Computed values

compound	symmetry	case	method	remark	result	lab value
rhombohedral Ni$_3$PO$_7$	R3m, No. 160	-	DFT (PBEsol)	not the ground state; doubtful	atomic volume 10.5 Å^3/atom	-
Ru3As	Pm-3n	-	r2SCAN meta-GGA	-	N(E) within ~0.2 eV of E$_F$ 1.615 states/eV per atom	-
tetragonal Nb$_3$TaTi$_4$	P4/mmm, No. 123	-	MS-PBEl	-	N(E) within ~0.2 eV of E$_F$ 1.948 states/eV per atom	-
trigonal AlSiO$_3$	P$\bar{3}$1m, No. 162	+1.5% equibiaxial strain in (0001), other strain components zero	vdW-DF2	-	electron band mass 0.45 m_0	-
Al2SeSCl2	Pm	+2.4% uniaxial strain along [010], other dimensions held	DFT-LDA	-	electron band mass 0.37 m_0	-
orthorhombic Mg$_3$Cu$_2$O$_5$	Immm, No. 71	-	r2SCAN meta-GGA	-	ΔH$_f$ -1.81 eV/atom	-
hcp Cd	P63/mmc	at 4.5 GPa	DFT (PBEsol)	doubtful: the k-mesh, or the interpolation on it, may be too coarse	atomic volume 19.5 Å^3/atom	Cd (P63/mmc) at ambient pressure: volume = 21.59 Å³/atom (diffraction)
In4GaB2P7	Imm2	-	r2SCAN+rVV10	-	calculated E$_{gap}$ 0.44 eV	-